| crystal | symmetry | system | expt. | theory | remark | result |
|---|---|---|---|---|---|---|
| perovskite GdScO₃ | - | +1% (001) biaxial strain | unstrained GdScO3 (Pnma): volume 12.47 Å³/atom (diffraction) | rigid-ion Morse (force field) | - | volume 13 Å³ per atom |
| CuAu-type Ga₀.₅In₀.₅As | - | -0.5% (001) biaxial strain | - | DFT (PBEsol) | - | lowest optical phonon at the zone centre (negative if imaginary) 57.18 cm⁻¹ |
| Al₅GaAs₆ | P31m, trigonal | - | - | r2SCAN meta-GGA | - | elastic Debye temperature 389.2 K |
| Dy3Co11B4 | P6/mmm | - | a = 5.038, c = 9.794 Å (diffraction) | DFT (PBE) | - | lattice constant a 5.024 Å; lattice constant c 9.724 Å |
| Cd₆HgTe₇ | R3m, rhombohedral | - | - | PBE+D3 | doubtful: the gap is so narrow that the bands may be inverted | hole mass (harmonic mean over directions) 0.076 m_e |
| KCuO | P6₃/mmc, hexagonal | - | - | SevenNet-0 (machine-learned potential) | - | lowest optical phonon at the zone centre (negative if imaginary) -34.04 cm⁻¹ |
| beta-Si₃N₄ | - | starting from the P63 structure | volume 10.39 Å³/atom (150 K, diffraction) | DFT (PBEsol) | - | volume 11 Å³ per atom |
| ordered In₀.₅Al₀.₅P | P-4m2, tetragonal | - | In0.5Al0.5P (zincblende random alloy, F-43m): smallest direct gap 2.6 eV (film, low-temperature optical absorption) | GW (G₀W₀@PBE) | - | computed smallest direct gap 2.327 eV |
| TiSiO₄ | F-43m, cubic | - | - | DFT (PBEsol) | - | shear modulus (Hill average) 25.68 GPa; Young's modulus (Hill average) 71.76 GPa; elastic constant C11 138.6 GPa; elastic constant C12 104.6 GPa; elastic constant C44 33.92 GPa |
| GeSi7C8 | R3m | -2% uniaxial strain along [0001] | - | DFT (PBE) | - | hole mass (harmonic mean over directions) 0.582 m_e; energy relative to the unstrained cell 7.027 meV/atom; uniaxial stress, positive in tension -10.52 GPa |
| ZrN | P-6m2 | - | ZrN (Fm-3m): volume 11.99 Å³/atom (diffraction) | DFT (PBE) | - | volume 12 Å³ per atom |
| wurtzite GaN | P63mc | - | static permittivity 8.9 (300 K) | r²SCAN+D3(BJ)-ATM | - | static dielectric constant 10 |
| rock-salt TiN | - | - | shear modulus 192 GPa (cubic), Young's modulus 345 GPa, C11 625 GPa (cubic), C12 165 GPa (cubic) | DFT (PBE) | - | density of states within about 0.2 eV of the Fermi level 0.427 states/eV per atom; mean Fermi velocity 6.985 10⁵ m/s; shear modulus (Hill average) 189.4 GPa; Young's modulus (Hill average) 463.1 GPa; elastic constant C11 584.3 GPa; elastic constant C12 125.5 GPa |
| SnSbBr | P3m1, trigonal | lattice parameters set to SnAsBr values | - | DFT-LDA | - | density of states within about 0.2 eV of the Fermi level 0.477 states/eV per atom; mean Fermi velocity 5.784 10⁵ m/s |
| ordered Mg₀.₂₅Zn₀.₇₅O | I-42m, tetragonal | -1.5% (001) biaxial strain | - | DFT (PBE) | doubtful | mean electronic relative permittivity 4.325; long-wavelength refractive index (mean over directions) 2.080 |
| Cu₂InAlO₄ | P-3m1, trigonal | [1-100] axis strained uniaxially by +3.6% | - | MACE-MPA-0+D3(BJ) (machine-learned potential) | - | volume 12 Å³ per atom |